crystal  space group  case  method  remark  result  experimental value
Bi2S3  R-3m  sheet, 1 layer  HSE06@PBE  -  calculated minimum direct band gap 2.021 eV  Bi2S3 (Pnma): smallest direct gap = 1.7 eV (electrodeposited film)
aluminium oxyfluoride  Pmmn  2D slab, 3L  PBEsol+D3(BJ)  -  ionization potential 8.00 eV  -
BaCa₂S₃  P3̄m1  (112̄0) slab, t_film = 8.3 Å  GGA-PBEsol  -  ionization potential 4.27 eV  -
cubic scandium dodecaboride  -  -  PW91  doubtful  average DOS within approximately ±0.4 eV of the Fermi level 0.080 states/eV per atom  -
Zr₂N  P4₂/mnm  v_N⁰, supercell size: 24 atoms, chemical potential limit: N-rich  GGA-PBEsol  -  defect formation energy 4.56 eV  -
delta-gallium(II) selenide  P6₃mc  2D slab, 3L  LDA  -  ionization potential 5.54 eV  GaSe (P-6m2): ionisation energy = 5.4 eV (ultraviolet photoemission in ultrahigh vacuum)
monoclinic indium monoselenide  -  -  HSE06@PBE  -  calculated energy band gap 1.62 eV  InSe (phase not stated): band gap = 1.3 eV (300 K)
SiCO₄  C222₁  -  PBE+D3  -  calculated energy band gap 6.50 eV  -
WSiC₂  P6₃mc  (112̄0) slab, t_film = 7.8 Å  GGA-PBE  -  surface energy 1.90 J/m^2  -
HfSTe  P3m1  -  LDA  -  average Fermi velocity 3.985 10⁵ m/s  -
ordered InTe₀.₅Se₀.₅  R3m  -  r²SCAN  -  orientationally averaged effective hole mass (harmonic average) 0.111 m_e  -
Cu  Fm-3m  (001) surface, 14.3 Å film  r²SCAN  -  average DOS within approximately ±0.2 eV of the Fermi level 0.304 states/eV per atom  -
MgHgZnTe₃  P3m1  -  GGA-PBE  -  calculated minimum direct band gap 0.449 eV  -
ordered W₀.₅Mo₀.₅SeS₀.₅Te₀.₅  -  2D slab  GGA-PBEsol  -  mixing energy relative to isostructural WMoS₃Te and WMoSe₃Te sheets 7.275 meV per atom  -
ordered Zr₀.₅Ti₀.₅HfCN  P4/mmm  v_Hf⁰, relative to the pure elements, supercell of 32 atoms  PET-MAD-S 1.6 (machine-learned potential)  -  defect formation energy 6.44 eV  -
MgEu  Pm3̄m  (110) slab, t_film = 11.3 Å  PW91  -  magnetization M 3.65 μB per atom  -
fluorite-type nickel disilicide  -  (111) slab, t_film = 12.4 Å  LDA  -  work function φ 4.70 eV  NiSi2 (Fm-3m): work function = 5.03 eV
MgTiO3  -  sheet  r²SCAN  -  ionization potential 5.39 eV  -
PtNiGeSi  Pmm2  (110) surface, 9.5 Å film  GGA-PBE  -  average DOS within approximately ±0.2 eV of the Fermi level 0.234 states/eV per atom  -
Sb₂S₂Te  Cm  -  PBE+D3(BJ)  -  V/N 25.9 Å3/atom  -
silicon dioxide  C2  v_O⁰ (site 2 of 5), supercell size: 36 atoms, chemical potential limit: O-rich  RPBE  doubtful: it includes the strain energy of another functional's geometry  defect formation energy 4.79 eV  -
Si₃Ge₂Sn  P3m1  -  GGA-PBEsol  -  cell parameter a 4.037 Å; lattice parameter c 9.873 Å  -
diamond-cubic Ge  Fd-3m  (111) surface, 9.8 Å film, hydrogen-capped  GGA-PBEsol  -  calculated minimum direct band gap 0.440 eV  -
2H-SiC  P63mc  (10-10) surface, 10.7 Å film, hydrogen-capped  RPBE  doubtful: it includes the strain energy of another functional's geometry  E_surf with the bulk solid and H₂ molecules as reference states -0.027 J/m^2  -